We ran r2SCAN+rVV10 on TiS3 (P21/m) and found that its hole mass along the a-axis is 0.36 m₀, its effective mass of holes in the b direction is 0.96 m₀ and its hole effective mass m_h* normal to the (001) plane is 29 m₀. As measured, it has a hole mass of 0.37 m_e (along a, nano-ARPES).
When Y2O(CN2)2 (C2/c) is calculated with r²SCAN, the valence-band hole effective mass at an angle of 6° to the reciprocal axis a* is 1.2 m₀, the effective hole mass along a direction tilted 6° from the c axis is 1.7 m₀ and the effective mass of holes in the b direction is 6.2 m₀.